DFT results

CdBa2 (I4/mmm) was studied in DFT-PBEsol, where its theoretical band gap equals 0.00 eV.
A (001)-oriented slab of Zn3Cu2Au4 (approximately 12 Å thick, indexed in the unit cell of the ordered structure) was studied in DFT-PBEsol, where its lattice constant a equals 3.776 Å, its lattice constant b equals 11.86 Å, its mean distance to the nearest neighbour equals 2.632 Å and its height between the outermost atoms equals 9.571 Å.
Within PET-OMAD-S (machine-learned potential), the (100) face of V4N3 (I4/mmm) (film 4.0 angstroms in thickness) is found to have a surface energy of 1.45 J/m2.
Within MACE-MPA-0 (machine-learned potential), GaNiPtSc (P6_3mc) is found to have a formation energy of -0.83 eV/atom.
Al5Fe3 (P4/mmm) was studied in PET-OMat-S (machine-learned potential), where its formation energy equals -0.36 eV/atom.
Within DFT-PBEsol, the (110) face of half-Heusler NiZrGe (F-43m) (film 8.2 angstroms in thickness) is found to have a surface energy of 2.32 J/m2.
The (001) face of CuNiTe (P4/nmm) (film 11.5 angstroms in thickness) was studied in DFT-HSE06, where its theoretical band gap equals 0.00 eV.
Within r²SCAN+SOC, the (110) face of AlAu4Y5 (P4/mmm) (film 5.0 angstroms in thickness) (remark: doubtful) is found to have a density of states within about 0.2 eV of the Fermi level of 1.010 states/eV per atom.
The (010) face of MoLaO4 (C2/c) (film 5.7 angstroms in thickness) was studied in PET-OMat-S (machine-learned potential), where its surface energy equals 0.78 J/m2.
Measurements on YLaO3 (Pnma) find a = 6.086, b = 8.511, c = 5.89 Å (powder, diffraction, on the paper's own axes). orthorhombic YLaO3 (Pnma) was studied in DFT-r2SCAN, where its lattice constant a equals 6.089 Å, its lattice constant b equals 8.527 Å and its lattice constant c equals 5.884 Å.
Bi2MgF12 (P-1) was studied in PET-MAD-S 1.6+D3(BJ) (machine-learned potential), where its volume equals 13.5 Å³/atom.
The (001) surface of Ti5Ir6Zn (Immm) (6.2 Å film) was studied in DFT-PBEsol, where its density of states within about 0.2 eV of the Fermi level equals 0.960 states/eV per atom.
Within DFT-PBEsol, In substituting for Pd in PdNi4Cu3 (P2/c) (1 in 4) (remark: doubtful: the average over energy may be far from the value at the Fermi level itself, and can even change the other way) is found to have a spin polarisation near the Fermi level of -32.48 %.
The (10-10) face of Ni3CoFe2 (P-3m1) (film 8.5 angstroms in thickness) was studied in DFT-PBEsol, where its magnetic moment equals 1.50 μB/atom.
Within DFT-HSE06, the neutral calcium self-interstitial in CaC6 (P6_3/mmc) (calculated in a cell of 42 atoms) (remark: doubtful: the cell, or its vacuum, may be too small for this result) is found to have a density of states within about 0.4 eV of the Fermi level of 0.147 states/eV per atom.
ordered Ta2W2.5Mo0.5 (P4/mmm) was studied in DFT-r2SCAN, where its formation energy equals -0.10 eV/atom.